Computed values

When thallium at the indium position in chalcopyrite CuInS2 (space group I-42d) (1 in 8) is calculated with r2SCANh, the calculated widest gap near the Fermi level is 0.775 eV and the calculated gap between filled and empty levels is 0.775 eV. Experimentally, undoped CuInS2 (chalcopyrite, I-42d) has a band gap of 1.53 eV (single crystal, 300 K, spectroscopic ellipsometry).
When neutral silver on the selenium site (3-fold site) in a sheet of AgBSe2 (32-atom cell) is calculated with HSE06, the calculated widest gap near the Fermi level is 1.110 eV, the calculated gap between filled and empty levels is 0.864 eV, the net spin moment of the cell is 1 μB and the largest spin moment on one atom is 0.138 μB.